PBEsol run on cubic RbTaF3 (space group Pm-3m, #221) finished: electronic DOS in a window of about ±0.2 eV centered on the Fermi energy = 1.086 states/eV per atom
PBEsol run on rocksalt AgCl (space group Fm-3m, #225), ε_[111] = +1.6%, uniaxial (remark: without LO-TO splitting) finished: highest-frequency Γ mode without LO–TO splitting = 120 cm^-1; vs observed: unstrained AgCl (Fm-3m): highest zone-centre phonon 119 cm⁻¹ (25 K, far-infrared reflection)